First-principles data

rhombohedral Mg₇S₂Se₃Te₂ in R3m
functional: PET-OMAD-S (machine-learned potential)
Voigt–Reuss–Hill shear modulus: 12.40 GPa
Young's modulus (Voigt–Reuss–Hill average): 33.96 GPa
C11: 63.89 GPa
C12: 34.95 GPa
C13: 30.09 GPa
C33: 71.29 GPa

tetragonal BeAg₂TiS₄ (beryllium silver titanium sulfide) in I4̄2m, uniaxial strain ∥ [100]: -2%
functional: PET-OMat-S (machine-learned potential)
lowest zone-center optical phonon frequency (negative if imaginary): 49.55 cm^-1

CrB-type CoY
functional: DFT (r2SCAN)
remark: without LO-TO splitting
highest phonon wavenumber at q = 0 (without LO–TO splitting): 274 cm^-1

HfSn2GeO8 in Cmmm
functional: DFT (r2SCAN)
E_form: -2.34 eV per atom

stannite CdCu₂GeTe₄
functional: hybrid DFT (HSE06)
calculated lowest direct band-gap energy E_dir: 0.683 eV

WCu2 in P6/mmm
functional: rSCAN
N(E) within ~0.2 eV of EF: 0.890 states/eV per atom
average Fermi velocity: 2.859 10⁵ m/s

RuPt2Zn in P4/mmm
functional: SCAN
average volume per atom: 14.0 Å³/atom

orthorhombic BiTaO₄ (bismuth tantalum oxide) in Pnc2
functional: DFT (PBEsol)
average volume per atom: 13.6 Å³/atom
expt.: BiTaO4 (Pnna): volume 13.72 Å³/atom (diffraction)

PtAu4 in I4/m, -0.75% biaxial strain in the (100) plane
functional: PET-OMAD-S (machine-learned potential)
average volume per atom: 16.4 Å³/atom

monoclinic HgZn₄MgSe₄Te₂ in Cm
functional: SevenNet-l3i5 (machine-learned potential)
shear sound speed (polycrystalline): 1.794 km/s
Debye temperature from elastic constants: 198.9 K

In5As4Sb in I-4
functional: WC
E_form: -0.18 eV per atom

rhombohedral InBiS₂ (indium bismuth sulfide) in R3̄m
functional: hybrid DFT (HSE06)
E_form: -0.34 eV per atom